Calculated properties

[vdW-DF2] α-Ti: density of states within about 0.2 eV of the Fermi level = 1.156 states/eV per atom
[DFT-PBE] InSbS4 (Cmmm) (remark: doubtful): density of states within about 0.2 eV of the Fermi level = 0.206 states/eV per atom
[RPBE] TaC (P63/mmc): density of states within about 0.2 eV of the Fermi level = 0.423 states/eV per atom, mean Fermi velocity = 6.248 10⁵ m/s
[DFT-PBEsol] AgCu3Co2Sb2 (R3m): density of states within about 0.2 eV of the Fermi level = 0.738 states/eV per atom, spin polarisation near the Fermi level = -9.11 %, largest spin moment on one atom = 0.203 μB
[DFT-PBE] PdCdSb3 (I4mm) (remark: doubtful): density of states within about 0.2 eV of the Fermi level = 0.488 states/eV per atom
[DFT-PBEsol] L12 TiZn3 (Pm-3m): density of states within about 0.2 eV of the Fermi level = 0.769 states/eV per atom, mean Fermi velocity = 3.657 10⁵ m/s
[PBE+rVV10L] ScCu2 (I4/mmm): density of states within about 0.2 eV of the Fermi level = 0.398 states/eV per atom, mean Fermi velocity = 4.960 10⁵ m/s
[DFT-PBE] PbZnSe2 (R-3m) (remark: doubtful): density of states within about 0.2 eV of the Fermi level = 0.051 states/eV per atom
[DFT-PBE] C15 HfCo2 (Fd-3m), FM: density of states within about 0.2 eV of the Fermi level = 1.308 states/eV per atom, largest spin moment on one atom = 0.635 μB
[DFT-PBE] rock-salt CrN (Fm-3m) (remark: not the ground state): density of states within about 0.2 eV of the Fermi level = 1.154 states/eV per atom, mean Fermi velocity = 2.132 10⁵ m/s, spin polarisation near the Fermi level = 72.14 %, shear modulus (Hill average) = 101.9 GPa, Young's modulus (Hill average) = 261.0 GPa, elastic constant C11 = 366.8 GPa [observed: Young's modulus = 400 GPa (298 K); CrN (Fm-3m): C11 = 540 GPa (film, X-ray diffraction strain analysis of a polycrystalline coating)]
[DFT-r2SCAN] W4TiN5 (I4/m), at 3 GPa: density of states within about 0.2 eV of the Fermi level = 0.460 states/eV per atom
[SCAN] TiMoRh3Co3 (P4mm), +1.6% biaxial strain in the (001) plane: density of states within about 0.2 eV of the Fermi level = 0.657 states/eV per atom
[DFT-PBE] IrPt3Si4 (Pm), biaxially strained by -2.25% in the (001) plane, cell otherwise fixed: density of states within about 0.2 eV of the Fermi level = 0.227 states/eV per atom, energy relative to the unstrained cell = 22.22 meV/atom, mean in-plane stress, positive in tension = -11.11 GPa
[WC] Zr2MoNb2N5 (R3m) (remark: doubtful): density of states within about 0.2 eV of the Fermi level = 0.477 states/eV per atom
[DFT-PBEsol] SrVN2 (P4/nmm), at 20 GPa: density of states within about 0.2 eV of the Fermi level = 0.622 states/eV per atom
[SCAN] Pt3PdGeSi3 (Pm), biaxially strained by +1% in the (010) plane: density of states within about 0.2 eV of the Fermi level = 0.235 states/eV per atom, energy relative to the unstrained cell = 2.388 meV/atom, mean in-plane stress, positive in tension = 2.439 GPa
[DFT-PBEsol] TaVCN (P3m1), biaxially strained by +4.5% in the (10-10) plane, cell otherwise fixed: density of states within about 0.2 eV of the Fermi level = 0.760 states/eV per atom, mean Fermi velocity = 2.562 10⁵ m/s, energy relative to the unstrained cell = 91.98 meV/atom, mean in-plane stress, positive in tension = 29.91 GPa
[PW91] Cu3HgC (Pm-3m): density of states within about 0.2 eV of the Fermi level = 0.290 states/eV per atom
[DFT-PBE] NbTa2O6 (P-3m1), biaxially strained by +2.4% in the (0001) plane, cell otherwise fixed: density of states within about 0.2 eV of the Fermi level = 0.583 states/eV per atom, energy relative to the unstrained cell = 21.58 meV/atom, mean in-plane stress, positive in tension = 12.99 GPa
[LDA (VWN)] TiTaB2 (R-3m), fixed TiTaC2 cell: density of states within about 0.2 eV of the Fermi level = 0.322 states/eV per atom, mean Fermi velocity = 7.231 10⁵ m/s
[DFT-PBE] HfWO4 (P4/mmm), uniaxially strained by -0.75% along [001]: density of states within about 0.2 eV of the Fermi level = 0.651 states/eV per atom
[DFT-PBEsol] FeSe, 2D form, ε_biax = -0.8% in plane (remark: doubtful): density of states within about 0.2 eV of the Fermi level = 0.718 states/eV per atom, energy relative to the unstrained cell = 1.440 meV/atom, mean in-plane stress, positive in tension = -0.706 N/m
[DFT-PBEsol] CoNi3GeSi3 (Pm): density of states within about 0.2 eV of the Fermi level = 0.277 states/eV per atom, shear modulus (Hill average) = 80.04 GPa, Young's modulus (Hill average) = 209.9 GPa
[DFT-PBE] Ti3CoSi4 (Pm): density of states within about 0.2 eV of the Fermi level = 0.575 states/eV per atom
[DFT (LDA)] La2Ag4ZnPb (R-3m), fixed La2Ag4ZnGa cell: density of states within about 0.2 eV of the Fermi level = 0.445 states/eV per atom
[vdW-DF2] BaAlSi (P-6m2): density of states within about 0.2 eV of the Fermi level = 0.537 states/eV per atom, mean Fermi velocity = 4.510 10⁵ m/s
[DFT-PBEsol] TaCu (P-6m2): density of states within about 0.2 eV of the Fermi level = 0.616 states/eV per atom, mean Fermi velocity = 4.836 10⁵ m/s
[MS2] CoCuSi2 (Pmn21), -2.25% biaxial strain in the (100) plane: density of states within about 0.2 eV of the Fermi level = 0.332 states/eV per atom
[DFT-PBEsol] CdSnSe2 (P4mm): density of states within about 0.2 eV of the Fermi level = 0.231 states/eV per atom, mean Fermi velocity = 4.090 10⁵ m/s
[DFT-PBEsol] Nb2CN (P4/mmm), [110], [001] shear strain component = +0.75% (remark: doubtful: the differences between the cells may be largely numerical noise or rounding): density of states within about 0.2 eV of the Fermi level = 0.431 states/eV per atom
[DFT-PBEsol] Pt3Pb2TeS (R3m), biaxially strained by -1.5% in the (0001) plane: density of states within about 0.2 eV of the Fermi level = 0.298 states/eV per atom
[r2SCAN+rVV10] Mg7V (Fm-3m) (remark: not the ground state): density of states within about 0.2 eV of the Fermi level = 0.651 states/eV per atom, spin polarisation near the Fermi level = 23.58 %, largest spin moment on one atom = 2.805 μB